Calculations on BaAu2SnTe4 [C2221] with r²SCAN yield an electronic contribution to the dielectric constant from r2SCAN of 9.66.
Calculations on PrTiN2 [Pmmn, no. 59] with r²SCAN (remark: 4f moments left out) yield a magnetization M of 0.0 Bohr magnetons per atom.
With HSE06+D3, we obtain for WMoSe2S2 [P-6m2, no. 187] a mean atomic volume of 18 A^3/atom.
With r²SCAN+rVV10, we obtain for Mg3VS4 [Pm-3m, no. 221] (remark: without LO-TO splitting) a highest Γ-point phonon frequency of 317 cm⁻¹.
Calculations on Mg4P6N12S [I-43m, no. 217] with r²SCAN yield a formation energy of -1.0 eV/atom.
With r²SCAN+U, we obtain for V2Si3O9 [P321] a theoretical minimum vertical gap between the valence and conduction bands of 1.77 eV.
With r²SCAN+U, we obtain for AlTiB2O6 [C2/c, no. 15] a phonon mean free path at 50% cumulative lattice thermal conductivity at 300 K (BTE, r2SCAN+U) of 62.9 nm, a four-phonon scattering fraction for heat-carrying modes at 300 K from the Boltzmann transport equation with r2SCAN+U of 3.2 % and a r2SCAN+U lattice thermal conductivity divided by linear CTE at 300 K of 2.55 MW/m.
With r²SCAN, we obtain for Sr2SiO4 [Pna21] a formation energy of -3.3 eV/atom. As measured, Sr2SiO4 (phase not stated) has a formation enthalpy of -2304.5 kJ/mol (298 K).
Calculations on the (0001) surface of Ho6IrO12 [R-3] with r²SCAN (remark: 4f levels left out) yield a valence band maximum below the vacuum level of 5.9 eV.
Calculations on Ni5O8 [C2/m, no. 12] with r²SCAN+U yield a formation energy of -0.9 eV/atom.
Calculations on Zn2InSbO6 [R3] (temperature: 300, bands: hse06, carriers: electrons, doping: 19) with AMSET (r²SCAN's bands fitted to HSE06's, with spin-orbit coupling) yield an AMSET-calculated electron mobility μ_e at 300 K of 182 cm²/(V s), an electron drift mobility along the second-best axis at T = 300 K from AMSET of 183 cm²/(V s), a ratio of POP to total scattering rate for electrons in the pristine crystal at T = 300 K of 93 %, an inverse electron lifetime due to polar phonons in the impurity-free crystal at 300 K of 36.4 per ps, an electron drift mobility μ computed using AMSET at a carrier density of 10¹⁹ cm⁻³ and 300 K of 168 cm²/(V s) and an AMSET n-type conductivity at 300 K for n = 10¹⁹ cm⁻³ of 268 S/cm.
With harmonic phonons in HSE06+D3 (as a correction to r²SCAN+rVV10's), we obtain for TeO2 [Pca2_1, no. 29] a lowest ω_opt(Γ) from HSE06 (< 0 if imaginary) of 68 cm⁻¹, a highest Γ-point phonon frequency without LO-TO splitting (HSE06) of 792 cm⁻¹, a minimum phonon frequency over cell-doubling q-points from HSE06 (negative values denote imaginary frequencies) of 19 cm⁻¹, a HSE06 imaginary soft-mode frequency (most negative value, 0 if none) of 0 cm⁻¹, a maximum phonon frequency (HSE06) of 844 cm⁻¹ and an average phonon frequency (HSE06) of 341 cm⁻¹. In experiments on TeO2 (alpha-TeO2 tetragonal, P41212), the highest zone-centre phonon is 784 cm⁻¹ (single crystal, polarized Raman).
Calculations on the (001) surface of CuAl4Sb3Te2 [I-4m2] with r²SCAN yield a surface energy per unit area of 0.3 J m-2.
Calculations on LiGe3N4 [Pbca, no. 61] with HSE06 yield a theoretical minimum vertical gap between the valence and conduction bands of 4.00 eV.
With r²SCAN, we obtain for FeCo6Si3 [P2_1/m, no. 11] a modulus of rigidity (G) of 105 GPa and a Young's modulus of elasticity of 274 GPa.
With Boltzmann equation in r²SCAN, we obtain for HgCd3Sb3As2P3 [P2_1, no. 4] (temperature: 300) an average frequency-normalised phonon linewidth at 300 K (Boltzmann transport, r2SCAN) of 2.13 % and a wave-like tunneling fraction of the lattice thermal conductivity at 300 K from the Boltzmann transport equation with r2SCAN of 8.74 %.